Calculated properties

PBEsol predicts that NaLiZnSnSe4 (space group #7) has an E_form of -0.74 eV/atom.
PET-MAD-S 1.6 (machine-learned potential) gives Ca2BrF3 (space group #224) a volume per atom of 18.4 Å3/atom.
r2SCAN gives ordered Ba0.5Ca0.5CdAg (space group #164) a volume per atom of 28.1 Å3/atom.
PBEsol predicts that SnPb3 (space group #221) has a bulk modulus B of 50 GPa.
OFR2 gives AlSiSe (space group #166) an average electron effective mass of 0.72 m₀.
r2SCAN gives Li2AgBiBr6 (space group #146) a computed E_g (direct) of 3.277 eV.
HSE06 predicts that In2B3P2Sb3 (space group Imm2) has an E_form of 0.23 eV/atom.
PBEsol gives FrCsAg2Te2 (space group #164) (remark: without LO-TO splitting) a maximum zone-center phonon frequency (no LO-TO splitting) of 138 cm-1.
spline MEAM (force field) predicts that Si (space group C2/m) (+4.5% biaxial strain in the (001) plane, other dimensions held) has a strain energy E_s of 50.81 meV per atom and an average of the two in-plane principal stresses (tension taken as positive) of 8.079 GPa.
MACE-MPA-0 (machine-learned potential) predicts that MgYZn4 (space group P6/mmm) (remark: without LO-TO splitting) has a maximum zone-center phonon frequency (no LO-TO splitting) of 199 cm-1.
MACE-MPA-0 (machine-learned potential) gives Sc4Au3Tl (space group #166) (at a pressure of 3 GPa) (remark: without LO-TO splitting) a maximum zone-center phonon frequency (no LO-TO splitting) of 188 cm-1.
r2SCAN gives Ta5Fe (space group P4/mmm) (+2.4% biaxial strain in the (100) plane, other dimensions held) a magnetization M of 0.10 μB per atom.
HSE06 gives scheelite-type ScVO4 (space group I41/a) a computed band gap of 3.98 eV. Experiment gives ScVO4 (I41/amd) an optical gap of 3.49 eV (77 K, lowest band of the luminescence excitation spectrum).
r2SCAN predicts that rutile SnO2 (space group P42/mnm) (+3% biaxial strain in the (100) plane, other dimensions held) (remark: without LO-TO splitting) has a maximum zone-center phonon frequency (no LO-TO splitting) of 694 cm-1. Experimentally, unstrained SnO2 (rutile (cassiterite), P42/mnm) has a highest zone-centre phonon of 773 cm⁻¹ (Raman).
r2SCAN gives Ga4BP4Sb (space group #160) (at a pressure of 12 GPa) (remark: without LO-TO splitting) a maximum zone-center phonon frequency (no LO-TO splitting) of 625 cm-1.
PET-OMat-S (machine-learned potential) predicts that hexagonal MnPtGa has a lowest zone-center optical phonon frequency (negative if imaginary) of 60.88 cm-1.
rMS-RPBEl gives Hf2ZrGa3 (space group #65) ((001) plane strained biaxially by +1.5%) an average DOS within approximately ±0.2 eV of the Fermi level of 0.695 states/eV per atom, a strain energy E_s of 4.919 meV per atom and an average of the two in-plane principal stresses (tension taken as positive) of 2.928 GPa.
PBEsol predicts that TaN2F4 (space group P-1) (on the lattice of VN2F4) has an average DOS within approximately ±0.2 eV of the Fermi level of 0.066 states/eV per atom.
r2SCAN predicts that Fe3PdP (space group #221) has a theoretical density of 6.793 g/cc, a nearest-neighbor distance averaged over all atoms of 2.279 Å, a cell length a of 4.208 Å and an average distance from the P site to its 6 nearest neighbors of 2.104 Å.
HSE06 predicts that NbCu5 (space group F-43m) (at 6 GPa) has a volume per atom of 12.5 Å3/atom.
vdW-DF3-opt2 gives NaCl-type GaN an energy difference ΔE with respect to the wurtzite phase of 467.9 meV per atom.
r2SCAN gives In2Te (space group #12) (remark: doubtful) a volume per atom of 30.8 Å3/atom.
r2SCAN predicts that NaLaOsH6 (space group #216) has a static relative permittivity of 11.8.
PBEsol gives Mg3Sn2Se5 (space group #166) an average electron effective mass of 0.25 m₀.
LDA predicts that Cu2HgSnSeTe3 (space group Cm) has an average DOS within approximately ±0.2 eV of the Fermi level of 0.092 states/eV per atom.
MACE-MPA-0 (machine-learned potential) gives Sr6S5Se (space group #12) ((001)-plane biaxial strain: +2.25%, cell clamped out of plane) (remark: without LO-TO splitting) a maximum zone-center phonon frequency (no LO-TO splitting) of 206 cm-1.
PBEsol gives ordered CdSn0.5Si0.5As2 (space group #82) a bulk modulus B of 60 GPa.
LAK gives L10 TaIr (uniaxial ε_[100] = +1.5%, ε_⊥ = 0) an average DOS within approximately ±0.2 eV of the Fermi level of 0.728 states/eV per atom, an average electron speed at the Fermi level of 6.183 10⁵ m/s, a strain energy E_s of 4.928 meV per atom and a tension-positive uniaxial stress of 6.274 GPa.
rVV10 gives W3Se2Te4 (space group #187) (under uniaxial strain of -2.4% in the [0001] direction) a volume per atom of 24.9 Å3/atom.
PBEsol predicts that full-Heusler MnCo2Al has an E_form of -0.36 eV/atom. As measured, MnCo2Al (alloy, Pm-3m) has a formation enthalpy of -110.4 kJ/mol (298 K, high-temperature direct synthesis calorimetry).
LAK predicts that Hf2CSb (space group #166) has a volume per atom of 18.0 Å3/atom.
r2SCAN predicts that HfSiO4 (space group #125) has a computed band gap of 4.45 eV. Experiment gives HfSiO4 (amorphous) a band gap of 6.0 eV.